DFT results

| Formula | Symmetry | System | experiment | Method | Result |
|---|---|---|---|---|---|
| wurtzite BP | No. 186 | uniaxial [0001] strain of +1% | unstrained BP (F-43m): shear modulus 157 GPa (polycrystal, derived from nanoindentation modulus and X-ray bulk modulus), Young's modulus 324 GPa | PBEsol | shear modulus (Hill average) 162.0 GPa; Young's modulus (Hill average) 365.6 GPa; elastic constant C11 408.7 GPa; elastic constant C12 61.04 GPa; elastic constant C13 23.58 GPa |
| Mo2GeSi3 | No. 99 | - | - | PET-MAD-S 1.6 (machine-learned potential) | shear modulus (Hill average) 170.9 GPa; Young's modulus (Hill average) 390.5 GPa; elastic constant C11 354.7 GPa; elastic constant C12 104.2 GPa; elastic constant C13 69.04 GPa; elastic constant C33 447.6 GPa |
| PtCu | No. 123 | - | - | PET-OMAD-S (machine-learned potential) | shear modulus (Hill average) 62.52 GPa; Young's modulus (Hill average) 169.7 GPa; highest zone-centre vibration of the computed cell 231.1 cm⁻¹; Poisson's ratio (Hill average) 0.357; longitudinal speed of sound in a polycrystal 4.166 km/s; transverse speed of sound in a polycrystal 1.963 km/s |
| 1T-SnS2 | - | ε_biax = -0.5% in the (0001) plane | - | PBE+D3(BJ) | shear modulus (Hill average) 23.28 GPa; Young's modulus (Hill average) 57.63 GPa; elastic constant C11 130.2 GPa; elastic constant C12 34.31 GPa; elastic constant C13 13.88 GPa |
| Zn4Se3S | No. 215 | - | - | PET-OMAD-S (machine-learned potential) | shear modulus (Hill average) 29.24 GPa; Young's modulus (Hill average) 76.22 GPa; highest zone-centre vibration of the computed cell 285.1 cm⁻¹; energy of mixing from ZnSe and ZnS in the F-43m structure 6.492 meV/atom; Poisson's ratio (Hill average) 0.303; longitudinal speed of sound in a polycrystal 4.501 km/s |
| SnSiO4 | No. 109 | - | - | PET-OMAD-S (machine-learned potential) | shear modulus (Hill average) 97.82 GPa; Young's modulus (Hill average) 254.3 GPa; highest zone-centre vibration of the computed cell 852.1 cm⁻¹; Poisson's ratio (Hill average) 0.300; longitudinal speed of sound in a polycrystal 7.669 km/s; transverse speed of sound in a polycrystal 4.098 km/s |
| InScN2 | No. 160 | - | - | PBEsol | shear modulus (Hill average) 45.89 GPa; Young's modulus (Hill average) 124.3 GPa; elastic constant C11 230.7 GPa; elastic constant C12 114.2 GPa; elastic constant C13 90.57 GPa |
| CuPt-ordered InGaP2 | R3m | - | - | PBEsol | shear modulus (Hill average) 39.96 GPa; Young's modulus (Hill average) 101.5 GPa; elastic constant C11 131.1 GPa; elastic constant C12 45.12 GPa; elastic constant C13 39.72 GPa |
| InAlP2 | No. 115 | - | - | PBEsol | shear modulus (Hill average) 38.20 GPa; Young's modulus (Hill average) 98.28 GPa; highest zone-centre vibration of the computed cell 412.3 cm⁻¹; energy of mixing from InP and AlP in the F-43m structure 10.75 meV/atom; Poisson's ratio (Hill average) 0.286; longitudinal speed of sound in a polycrystal 5.860 km/s |
| AlBP2 | No. 115 | uniaxial [100] strain of +2% | - | PBEsol | shear modulus (Hill average) 74.08 GPa; Young's modulus (Hill average) 181.5 GPa; energy relative to the unstrained cell 3.605 meV/atom; uniaxial stress, positive in tension 3.772 GPa; Poisson's ratio (Hill average) 0.225 |
| rhombohedral SnTe | - | - | SnTe (Fm-3m): shear modulus 19.7 GPa (ultrasonic pulse echo), Young's modulus 51.2 GPa (ultrasonic pulse echo) | PET-OMAD-S (machine-learned potential) | shear modulus (Hill average) 21.66 GPa; Young's modulus (Hill average) 55.72 GPa; elastic constant C11 72.59 GPa; elastic constant C12 20.44 GPa; elastic constant C13 37.24 GPa; elastic constant C33 55.61 GPa |
| Mo2Ta | No. 139 | at the lattice parameters of WMo2 | - | PET-OMAD-S (machine-learned potential) | shear modulus (Hill average) 92.71 GPa; Young's modulus (Hill average) 249.4 GPa; elastic constant C11 433.0 GPa; elastic constant C12 186.4 GPa; elastic constant C13 190.6 GPa; elastic constant C33 417.1 GPa |
| AlBNAs | No. 160 | ε_biax = -3% in the (0001) plane | - | PBEsol | shear modulus (Hill average) 92.92 GPa; Young's modulus (Hill average) 238.3 GPa; elastic constant C11 362.5 GPa; elastic constant C12 107.4 GPa; elastic constant C13 81.31 GPa; elastic constant C33 376.7 GPa |
| full-Heusler AlFe2Nb | No. 225 | - | - | PBEsol | shear modulus (Hill average) 135.4 GPa; Young's modulus (Hill average) 339.4 GPa; elastic constant C11 414.5 GPa; elastic constant C12 135.9 GPa; elastic constant C44 132.9 GPa |
| Ni2CaP2 | No. 139 | - | - | PET-OMAD-S (machine-learned potential) | shear modulus (Hill average) 74.95 GPa; Young's modulus (Hill average) 187.1 GPa; elastic constant C11 237.0 GPa; elastic constant C12 57.54 GPa; elastic constant C13 76.72 GPa; elastic constant C33 217.5 GPa |
| SrGaSnH | P3m1 | +4.5% uniaxial strain along [0001] | - | PBEsol | shear modulus (Hill average) 30.09 GPa; Young's modulus (Hill average) 72.04 GPa; elastic constant C11 110.7 GPa; elastic constant C12 30.02 GPa; elastic constant C13 15.36 GPa |
| Ag3RbCl4 | No. 221 | - | - | PET-OMAD-S (machine-learned potential) | shear modulus (Hill average) 10.12 GPa; Young's modulus (Hill average) 27.73 GPa; highest zone-centre vibration of the computed cell 282.8 cm⁻¹; Poisson's ratio (Hill average) 0.370; longitudinal speed of sound in a polycrystal 3.171 km/s; transverse speed of sound in a polycrystal 1.442 km/s |
| InSb | - | under 6 GPa | InSb (F-43m) at ambient pressure: shear modulus 22.1 GPa (isotropic average of measured elastic constants), C11 67 GPa (single crystal, 298 K); InSb (ZnS type, F-43m) at ambient pressure: C12 36.7 GPa (single crystal, adiabatic); InSb (cubic, F-43m) at ambient pressure: C44 30.2 GPa (single crystal, 298 K); InSb (zincblende, F-43m) at ambient pressure: Young's modulus 61.9 GPa (isotropic polycrystal average) | PBEsol | shear modulus (Hill average) 20.57 GPa; Young's modulus (Hill average) 56.23 GPa; elastic constant C11 87.19 GPa; elastic constant C12 61.77 GPa; elastic constant C44 28.41 GPa |
| B1 PbTe | - | - | shear modulus 21.1 GPa (rock salt, ultrasonic sound velocity), Young's modulus 58 GPa, C11 107 GPa (rocksalt), C12 7 GPa (single crystal, 300 K), C44 13 GPa (rock salt, 300 K) | rev-vdW-DF2 | shear modulus (Hill average) 23.63 GPa; Young's modulus (Hill average) 58.94 GPa; elastic constant C11 107.0 GPa; elastic constant C12 4.75 GPa; elastic constant C44 13.27 GPa |
| antiperovskite AuK3O | - | - | - | PBEsol | shear modulus (Hill average) 12.71 GPa; Young's modulus (Hill average) 31.79 GPa; elastic constant C11 46.63 GPa; elastic constant C12 8.51 GPa; elastic constant C44 9.64 GPa |
| orthorhombic FeTe2 | - | - | - | PET-OMAD-S (machine-learned potential) | shear modulus (Hill average) 66.22 GPa; Young's modulus (Hill average) 163.6 GPa; Poisson's ratio (Hill average) 0.235; longitudinal speed of sound in a polycrystal 4.785 km/s; transverse speed of sound in a polycrystal 2.816 km/s; elastic Debye temperature 338.9 K |
| BaH2 | No. 225 | - | - | PET-OMAD-S (machine-learned potential) | shear modulus (Hill average) 19.41 GPa; Young's modulus (Hill average) 48.21 GPa; elastic constant C11 52.14 GPa; elastic constant C12 20.69 GPa; elastic constant C44 22.33 GPa; Poisson's ratio (Hill average) 0.242 |
| B1 MgTe | - | - | - | PBEsol | shear modulus (Hill average) 33.29 GPa; Young's modulus (Hill average) 81.80 GPa; elastic constant C11 100.4 GPa; elastic constant C12 25.10 GPa; elastic constant C44 30.66 GPa |
| MoNbTi2N4 | No. 65 | - | - | PET-MAD-S 1.6 (machine-learned potential) | shear modulus (Hill average) 108.8 GPa; Young's modulus (Hill average) 288.0 GPa; Poisson's ratio (Hill average) 0.323; longitudinal speed of sound in a polycrystal 7.655 km/s; transverse speed of sound in a polycrystal 3.916 km/s; elastic Debye temperature 607.0 K |
| chalcopyrite CdSiAs2 | No. 122 | - | - | PET-OMAD-S (machine-learned potential) | shear modulus (Hill average) 31.24 GPa; Young's modulus (Hill average) 80.81 GPa; elastic constant C11 96.31 GPa; elastic constant C12 51.98 GPa; elastic constant C13 51.06 GPa; elastic constant C33 86.48 GPa |
| rock-salt KBr | - | - | shear modulus 7.2 GPa (rocksalt), Young's modulus 26.9 GPa (cubic, single crystal), C11 34.6 GPa (rock-salt, single crystal, 293 K), C12 5.6 GPa (single crystal, 298 K, adiabatic), C44 5.1 GPa (cubic, single crystal, 298 K), Poisson's ratio 0.283 (298.15 K) | PBEsol | shear modulus (Hill average) 8.14 GPa; Young's modulus (Hill average) 20.79 GPa; elastic constant C11 36.86 GPa; elastic constant C12 4.84 GPa; elastic constant C44 4.99 GPa; Poisson's ratio (Hill average) 0.277 |
| CaPt5 | P6/mmm | - | - | PET-OMAD-S (machine-learned potential) | shear modulus (Hill average) 85.09 GPa; Young's modulus (Hill average) 221.5 GPa; elastic constant C11 272.8 GPa; elastic constant C12 122.6 GPa; elastic constant C13 128.5 GPa; elastic constant C33 391.1 GPa |
| LiF | - | - | shear modulus 48.5 GPa, Young's modulus 116 GPa (cubic, polycrystal, 293 K, isotropic average from single-crystal data), C11 111.2 GPa (single crystal, 300 K, adiabatic), C12 42 GPa (rock-salt, single crystal, 293 K), C44 62.8 GPa (NaCl type, single crystal), Poisson's ratio 0.23 (polycrystal, 298 K) | PBEsol | shear modulus (Hill average) 53.64 GPa; Young's modulus (Hill average) 129.8 GPa; elastic constant C11 132.4 GPa; elastic constant C12 45.59 GPa; elastic constant C44 61.82 GPa; Poisson's ratio (Hill average) 0.210 |
| AlCu2Pt | No. 164 | - | - | PET-MAD-S 1.6 (machine-learned potential) | shear modulus (Hill average) 66.24 GPa; Young's modulus (Hill average) 173.2 GPa; elastic constant C11 238.8 GPa; elastic constant C12 111.1 GPa; elastic constant C13 95.01 GPa; elastic constant C33 272.9 GPa |
| ZnO | - | - | shear modulus 44.2 GPa, Young's modulus 123 GPa, C11 209.7 GPa (zincite, single crystal, 298 K), C12 119.7 GPa (wurtzite), C13 104 GPa (zincite, single crystal, 298 K), C33 210.9 GPa (single crystal) | PET-OMAD-S (machine-learned potential) | shear modulus (Hill average) 38.40 GPa; Young's modulus (Hill average) 105.7 GPa; elastic constant C11 196.6 GPa; elastic constant C12 123.2 GPa; elastic constant C13 106.6 GPa; elastic constant C33 217.3 GPa |
| Mg3ZnO4 | P4/mmm | - | - | PBEsol | shear modulus (Hill average) 109.1 GPa; Young's modulus (Hill average) 268.3 GPa; elastic constant C11 321.4 GPa; elastic constant C12 64.94 GPa; elastic constant C13 107.1 GPa |
| In2SbAs | P-4m2 | - | - | PBEsol | shear modulus (Hill average) 22.03 GPa; Young's modulus (Hill average) 57.39 GPa; highest zone-centre vibration of the computed cell 196.7 cm⁻¹; energy of mixing from InAs and InSb in the F-43m structure 21.21 meV/atom; Poisson's ratio (Hill average) 0.303; longitudinal speed of sound in a polycrystal 3.716 km/s |